Calculations on PbSiC2 in P3m1 with GW (G₀W₀@PBE) yield a calculated band gap of 0.80 eV.

Calculations on Ag6GaBi in Pmm2 (-2.25% (001) biaxial strain) with PBE yield a calculated band gap of 0.00 eV.

Calculations on SrCaIr3O8 in R3m with revPBE yield a calculated band gap of 0.00 eV.

Calculations on ZrSiO4 in P4/nbm (sheared by +3% between the [100] and [001] axes) with HSE06@PBE yield a calculated band gap of 5.48 eV. In the lab, unstrained ZrSiO4 (I41/amd) shows a band gap of 7.1 eV (estimate from synchrotron-excited luminescence spectra).

With GFN1-xTB (tight binding), we obtain for AlB5As6 in Pm (ε_biax = +3% in the (100) plane, all other strains zero) a calculated band gap of 0.46 eV.

With LAK, we obtain for MgHf2O5 in Cmcm a calculated band gap of 5.43 eV.

With PBE, we obtain for Mg5STe4 in R3m a calculated band gap of 1.83 eV.

Calculations on InGa4Sb5 in R3m (-1% (0001) biaxial strain) with PBEsol yield a calculated band gap of 0.00 eV.

With PBEsol, we obtain for MgZnTe2 in P3m1 a calculated band gap of 1.36 eV.

With HSE06@PBE, we obtain for tetragonal CsPb2Br5 a calculated band gap of 3.94 eV. As measured, CsPb2Br5 (I4/mcm) has an optical gap of 3.8 eV (powder, diffuse reflectance onset).

Calculations on NaSbSe2 in R-3m with HSE06 yield a calculated band gap of 1.15 eV. In experiments on NaSbSe2 (Fm-3m), the band gap is 1.3 eV (298 K, approximate).

With PBE, we obtain for RhCoAl2 in P4/mmm (+1.5% uniaxial strain along [100], other dimensions held) a calculated band gap of 0.00 eV.

With optB86b-vdW+U, we obtain for Hg2SSe in R3m a calculated band gap of 0.00 eV.

With r2SCAN, we obtain for Sr3Nb2O8 in R-3m a calculated band gap of 4.96 eV.

Calculations on WNb2 in Fmmm (using the WMo2 cell parameters) with PBEsol yield a calculated band gap of 0.00 eV.

With PBE+D3(BJ), we obtain for NbTa2MoS8 in P-6m2 a calculated band gap of 0.00 eV.

With PBE+U, we obtain for Pb3SnTi2O9 in P4/mmm a calculated band gap of 2.33 eV.

Calculations on In5P4As in R3m (+3% (0001) biaxial strain) with PBE+D3 (remark: doubtful: the gap is so narrow that the bands may be crossed or inverted) yield a calculated band gap of 0.08 eV.

With GW (G₀W₀@PBEsol), we obtain for Ga2AlP3 in I-4m2 (-2.4% (001) biaxial strain) a calculated band gap of 2.08 eV.

With HSE06@PBE, we obtain for MgCd4ZnS6 in P3m1 (ε_biax = +2.4% in the (10-10) plane, all other strains zero) a calculated band gap of 2.12 eV.

With PBE+D3(BJ), we obtain for Mo2Se3Te in P3m1 (-0.5% (0001) biaxial strain) a calculated band gap of 0.58 eV. Experimentally, Mo2Se3Te (alloy, P63/mmc) has an optical gap of 1.42 eV (1 layer, photoluminescence peak).

Calculations on Al3SbAs2O12 in C2 (using the Al3As2PO12 cell parameters) with PBEsol yield a calculated band gap of 3.15 eV.

Calculations on BaSrP4O12 in P2/m with HSE06@PBE yield a calculated band gap of 7.03 eV.

With HSE06@PBE, we obtain for BaPbO2 in Pma2 (uniaxial strain ε = +3% along [100]) a calculated band gap of 2.39 eV.